Simulation summary

MACE-MPA-0 (machine-learned potential) predicts that FeLuSr₂O₆ in Fm3̄m, No. 225 (remark: not the ground state) has a longitudinal speed of sound in a polycrystal of 5.705 km/s, a transverse speed of sound in a polycrystal of 3.158 km/s and an elastic Debye temperature of 442.6 K.
hybrid DFT (HSE06) gives TiSi₃C₄ in P3m1, No. 156 (under uniaxial strain of +0.8% in the [0001] direction) a calculated smallest direct gap of 2.126 eV.
HISS predicts that Zn₃Si in Pmm2, No. 25 has a density of states within about 0.2 eV of the Fermi level of 0.254 states/eV per atom and a mean Fermi velocity of 12.86 10⁵ m/s.
DFT (PBEsol) predicts that Au₂Ag₂Sr in I4/mmm, No. 139 has a volume of 21.9 Å³/atom.
PET-OMAD-S (machine-learned potential) predicts that niobium monosulfide (NbS) in P6̄m2, No. 187 has a volume of 15.2 Å³/atom. In experiments on it, the volume is 15.55 Å³/atom (diffraction).
MACE-MPA-0 (machine-learned potential) gives NiTaSi in F4̄3m, No. 216 (+2% (001) biaxial strain) a lowest optical phonon at the zone centre (negative if imaginary) of 172.3 cm⁻¹.
DFT (r2SCAN) gives Pd₃Fe₂Mn in P4/mmm, No. 123 (in the unit cell of MnFe₂Co₃) a lowest optical phonon at the zone centre (negative if imaginary) of 92.14 cm⁻¹.
B3PW91 predicts that InScCO in R3̄m, No. 166 has a calculated smallest direct gap of 1.018 eV.
PET-OMAD-S (machine-learned potential) gives Ba2ZrSnN4 in I-4 a bulk modulus of 76 GPa.
DFT (r2SCAN) gives Ni₄Li₂AsP₃ in Amm2, No. 38 a bulk modulus of 120 GPa.
DFT (r2SCAN) predicts that AlCo₂Ge₂ in P3̄m1, No. 164 (+1% (0001) biaxial strain) (remark: without LO-TO splitting) has a top optical phonon of 346 cm-1.
PBEsol+DMFT gives AgMnCaGe₂ in F222, No. 22 a largest lasting moment of a d shell in the paramagnet of 3.516 μB and a largest instantaneous moment of a d shell of 3.657 μB.
HISS predicts that SnLa₂CaN in P4/mmm, No. 123 (remark: without LO-TO splitting) has a top optical phonon of 306 cm-1.
DFT (r2SCAN) predicts that RhMo₂Nb₂Ta in I4mm, No. 107 (under 16 GPa pressure) has a volume of 15.5 Å³/atom.
DFT (r2SCAN) gives CuAl2SeTe3 in P1 an elastic Debye temperature of 174.7 K.
hybrid DFT (HSE06) predicts that MgCaBa₂C₄O₁₂ in Pm, No. 6 has a calculated smallest direct gap of 6.671 eV.
DFT (r2SCAN) gives SrMgCo2Si2 in P-3m1 a density of states within about 0.2 eV of the Fermi level of 0.381 states/eV per atom, a spin polarisation near the Fermi level of 15.17 % and a largest spin moment on one atom of 0.654 μB.
PET-MAD-S 1.6 (machine-learned potential) predicts that Au₃In₂Sb₅ in R3m, No. 160 has a bulk modulus of 55 GPa.
PBEsol+SOC gives RbOsF6 in R-3m (on the lattice of CsOsF6) a largest spin moment on one atom of 2.025 μB and a largest orbital moment on one atom, in size of 0.148 μB.
DFT (r2SCAN) predicts that InAl3Sb4 in Cm has a lowest optical phonon at the zone centre (negative if imaginary) of 43.03 cm⁻¹.
DFT (r2SCAN) predicts that AuAgY₂Ca₂Te₆ in Amm2, No. 38 (+1% (001) biaxial strain) (remark: doubtful) has a mean electronic relative permittivity of 8.870 and a long-wavelength refractive index (mean over directions) of 2.978.
hybrid DFT (HSE06) gives Al₅N₂P₃ in R3m, No. 160 a calculated smallest direct gap of 0.588 eV.
DFT (r2SCAN) gives BiPtBaO₆ in P312, No. 149 (under uniaxial strain of +0.5% in the [112̄0] direction) a lowest optical phonon at the zone centre (negative if imaginary) of 88.49 cm⁻¹.
GAM predicts that ordered SnSe₀.₇₅Te₀.₂₅ in R3̄m, No. 166 (+1.5% (0001) biaxial strain) has an energy relative to the unstrained cell of 2.797 meV/atom and a mean in-plane stress, positive in tension of 0.952 GPa.
hybrid DFT (HSE06) predicts that Ru₂LaSi₂N in I4/mmm, No. 139 (under uniaxial strain of -3% in the [110] direction) has a calculated band gap of 0.00 eV.
HSE12 predicts that ordered Al₀.₂₅Ga₀.₇₅N in I4̄2m, No. 121 has a calculated band gap of 4.04 eV. As measured, Al0.25Ga0.75N (alloy, amorphous) has an optical gap of 4.1 eV (film, from transmission cutoff near 300 nm, UV-visible transmission).
hybrid DFT (HSE06) predicts that Al₂Pd₃ in I4/mmm, No. 139 has a density of states within about 0.2 eV of the Fermi level of 0.262 states/eV per atom.
PET-OMAD-S (machine-learned potential) gives Ag₂Lu in I4/mmm, No. 139 an energy of formation of -0.32 eV/atom.
DFT (r2SCAN) gives Zr4Sc2C3 in C2/m a volume of 17.4 Å³/atom.
rev-vdW-DF2 gives BiOsBa₂O₆ in R3̄, No. 148 (remark: not the ground state) a largest spin moment on one atom of 1.989 μB.
DFT (r2SCAN) gives AlTi₄MgC₂ in P6̄m2, No. 187 an energy of formation of -0.70 eV/atom.
hybrid DFT (HSE06) predicts that In2GaAsPSb in Cm has an energy of formation of -0.30 eV/atom.